Calculated properties

Compound; Space group; System; Method; V/N [Å^3/atom]; expt.
low-temperature 2H-BaMnO₃; -; -; GGA-PBEsol; 13.7; volume = 13.46 Å³/atom (diffraction)
palladium telluride (PdTe₂); Pa3̄, #205; -; optB88-vdW; 25.1; PdTe2 (P-3m1): volume = 23.90 Å³/atom (113 K, diffraction)
α-Si₃N₄; P31c, #159; uniaxial [112̄0] strain of -1.5%; GFN1-xTB (tight binding); 11.4; unstrained Si3N4 (P31c): volume = 10.49 Å³/atom (diffraction)
ordered Hf₀.₅Ti₀.₅O₂; Pc, #7; uniaxial [001] strain of -0.75%; PET-OMat-S (machine-learned potential); 10.9; -
ilmenite-type MgSnO3; R-3; -; LDA; 11.0; -
Ca₂ZnGe₃H₂; Pm, #6; under biaxial strain of +0.8% in the (100) plane; PET-OMat-S (machine-learned potential); 17.9; -
zinc tin nitride (ZnSnN₂); R3m, #160; -; RPBE; 14.5; -
ordered W₀.₈Mo₀.₂; Fmmm, #69; -; PET-MAD-S 1.6 (machine-learned potential); 15.9; -
ZnSiN₂; P6̄m2, #187; -; LDA; 11.1; -
ordered AlTe₀.₂₅Se₀.₅S₀.₂₅; P3m1, #156; under biaxial strain of +0.75% in the (0001) plane; LDA; 24.9; -
AgO2; Fd-3m; -; GGA-PBE; 15.8; -
WTiO4; Cmmm; -1.5% biaxial strain in the (001) plane; revPBE; 11.1; -
orthorhombic Ta₃N₅; -; under biaxial strain of -3% in the (001) plane; GGA-PBEsol; 12.3; unstrained Ta3N5 (Cmcm): volume = 12.82 Å³/atom (diffraction)
gold iron vanadium oxide (AuFeV₂O₇); C2, #5; under biaxial strain of +1% in the (001) plane; PET-OMat-S (machine-learned potential); 13.7; -
nickel zinc telluride (NiZnTe₂); R3m, #160; -; LDA; 23.8; -
Ta2O5; Cm; -; SevenNet-l3i5+D3(BJ) (machine-learned potential); 13.0; Ta2O5 (Pmmm): volume = 12.73 Å³/atom (diffraction)